First-principles data

Task: estimate the RPBE result for tetragonal FeMnTiV (P4mm, #99).
Answer: mean atomic volume 12.7 Å^3/atom

Q: What does r²SCAN give for tetragonal AlLu₂O₆Sc (I4/m, #87) (external pressure of 4 GPa)?
A: The electron effective mass m* is 0.86 m0.

Q: What does GGA-PBE give for ScNi4Ga8 (I4/mmm)?
A: The mean atomic volume is 14.3 Å^3/atom.

Q: What does GFN1-xTB (tight binding) give for 4H-Ag (under biaxial strain of -1.2% in the (0001) plane)?
A: The energy relative to the unstrained structure is 2.346 meV atom⁻¹ and the mean in-plane stress σ_∥ (positive = tensile) is -1.726 GPa.

Q: What does GGA-PBEsol give for ScYSi2O7 (C2)?
A: The mean atomic volume is 12.1 Å^3/atom.

Q: What does rev-vdW-DF2 give for trigonal S₃Se₅W₄ (P3m1, #156) (under biaxial strain of -2% in the (0001) plane)?
A: The mean atomic volume is 19.0 Å^3/atom.

Task: estimate the LDA result for hexagonal C₂Ge₃Si (P6₃/mmc, #194).
Answer: density of electronic states g(E) within roughly 0.4 eV on either side of the Fermi level 0.274 states/eV per atom

Task: estimate the MACE-MPA-0 (machine-learned potential) result for monoclinic B₈CrMn (C2/m, #12).
Answer: min. optical phonon freq. at Γ (imag. as negative) 195.6 cm-1

Q: What does MACE-MPA-0 (machine-learned potential) give for tetragonal NbO₅W (I4mm, #107)?
A: The min. optical phonon freq. at Γ (imag. as negative) is -302.2 cm-1.

Task: estimate the GGA-PBE result for B2 CoGa (Pm3̄m, #221) (uniaxial strain ∥ [111]: -1.6%).
Answer: density of electronic states g(E) within roughly 0.2 eV on either side of the Fermi level 0.617 states/eV per atom, average v_F 2.541 10⁵ m/s, energy relative to the unstrained structure 2.871 meV atom⁻¹ and σ (uniaxial, tension positive) -4.743 GPa

Q: What does GGA-PBE give for B2 CoFe (remark: doubtful: it includes the strain energy of another functional's geometry)?
A: The heat of formation is -0.05 eV per atom.

Q: What does r²SCAN give for trigonal IrMo (P3̄m1, #164)?
A: The heat of formation is 0.12 eV per atom.

Task: estimate the PBE+D3(BJ) result for trigonal Mo₂Se₇TeW₂ (P3m1, #156) (under biaxial strain of +1% in the (0001) plane).
Answer: (0001) out-of-plane strain -0.398 %

Q: What does LDA give for rhombohedral GeSi (R3̄m, #166) (under biaxial strain of -1.5% in the (112̄0) plane)?
A: The min. optical phonon freq. at Γ (imag. as negative) is 73.96 cm-1.

Task: estimate the non-SCC DFTB (tight binding) result for α-quartz SiO2 (P3221).
Answer: relative energy E_rel (reference: P3121 structure) 0.00 meV atom⁻¹

Task: estimate the BLYP result for orthorhombic B₃CoNi₂ (Cmcm, #63).
Answer: heat of formation -0.19 eV per atom

Task: estimate the LDA result for monoclinic Ge₃O₈W (C2, #5).
Answer: heat of formation -1.68 eV per atom

Task: estimate the GGA-PBEsol result for rhombohedral O₈P₂Pb₂Sr (R3̄m, #166).
Answer: heat of formation -2.31 eV per atom

Task: estimate the LDA result for tetragonal Cd₄MgS₄Se (I4̄m2, #119).
Answer: heat of formation -0.81 eV per atom

Q: What does SevenNet-l3i5 (machine-learned potential) give for tetragonal HfO₆PbSr₂ (I4/m, #87)?
A: The mean atomic volume is 14.6 Å^3/atom.

Q: What does GGA-PBE give for trigonal Cd₃MgS₂Se₂ (P3m1, #156)?
A: The mean atomic volume is 27.0 Å^3/atom.

Task: estimate the GGA-PBE result for monoclinic Co₂Fe₄NiPt (C2/m, #12) (under biaxial strain of +2% in the (001) plane).
Answer: computed band-gap energy 0.00 eV

Task: estimate the HSE06@PBE result for monoclinic AlGa₃O₆ (Cm, #8) (external pressure of 2 GPa).
Answer: computed smallest direct gap 4.398 eV
Experiment gives Al0.5Ga1.5O3 (alloy, monoclinic beta, C2/m) a band gap of 5.15 eV (film, XPS energy loss onset).

Q: What does PBE+SOC give for a two-dimensional crystal of Ge₃Se₄Sn (-1.6% in-plane biaxial strain) (remark: doubtful)?
A: The electron affinity χ is 3.41 eV.